Calculated properties

Calculations on the (100) face of MgTiO3 (magnesium titanium trioxide) in C2/m, No. 12 (12.7 Å film) with DFT-PBE yield an electron affinity of 4.2 eV.
Calculations on the (010) surface of TiNbMo2 in Imm2 (6.6 Å film) with DFT-PBEsol yield a density of states within about 0.2 eV of the Fermi level of 1.319 states/eV per atom.
Calculations on a selenium dopant on a sulfur site (Se(S)) in AgCuS (copper silver sulfide) in Pnma, No. 62 (1 in 8) with LAK (remark: doubtful: it includes the strain energy of another functional's geometry) yield a substitution energy of 0.3 eV.
With PBE0@PBE, we obtain for the (001) surface of rutile SnO2 in P42/mnm (8.0 Å film) a calculated band gap of 2.9 eV. Measurements on bulk SnO2 (P42/mnm) find a band gap of 3.6 eV (300 K, optical).
With HSE06@PBE, we obtain for ordered CdSe0.5Te0.5(11-20) in P3m1, No. 156 (4.4 Å film) an ionization energy of 6.2 eV.
Calculations on a (100)-oriented film of TaW (about 11 Å thick, with Nb for the outermost Ta) with DFT (LDA) yield a work function of 4.2 eV.
Calculations on the (110) surface of NaLiSe in F-43m (4.6 Å film) with DFT-PBEsol (remark: doubtful: it includes the strain energy of another functional's geometry) yield a surface energy of 0.3 J/m2.
Calculations on a zinc dopant on an arsenic site (Zn(As)) in KCu4As2 in R-3m, No. 166 (1 in 8) with DFT-PBE yield a substitution energy of 0.9 eV.
Calculations on K3B2Ta3O12 in P-62m, No. 189 with DFT-PBEsol yield a calculated band gap of 2.7 eV. When it is measured, the band gap is 4.0 eV (powder, polymerisable complex gel synthesis).
With DFT-PBE, we obtain for the (0001) surface of trigonal Te in P3121 (4.0 Å film) a work function of 4.2 eV. When Te (P3121) is measured, the work function is 4.7 eV (polycrystal, preferred literature value).
Calculations on SrSnSe2 in R-3m, No. 166 with PET-MAD-S 1.6 (machine-learned potential) yield a volume of 29 Å³/atom.
Calculations on a neutral gallium self-interstitial (Ga(i)) in InGa2Al3N6 in Pm, No. 6 (24-atom cell, from the pure elements) with r2SCAN+D3(BJ)-ATM yield a defect formation energy of 8.3 eV.
With GFN1-xTB (tight binding), we obtain for Sb substituting for Se (site 2 of 3) in TiSSe in P3m1 (8.33% Sb) (remark: doubtful: it relaxed to a cell whose proportions differ from the given one's by over 8%) a density of states within about 0.4 eV of the Fermi level of 0.847 states/eV per atom.
Calculations on the (110) surface of In3PAs2 in C2221 (17.1 Å film) with DFT-PBEsol yield an electron affinity of 4.1 eV.
With DFT-PBE, we obtain for a neutral missing scandium atom (V(Sc)) (6-fold site) in ScGaO3 in Cm, No. 8 (30-atom cell) a net spin moment of the cell of 3 μB and a largest spin moment on one atom of 0.533 μB.
With DFT-PBE, we obtain for the (100) surface of InGaAl2N4 in I-4 (6.9 Å film) an electron affinity of 4.6 eV.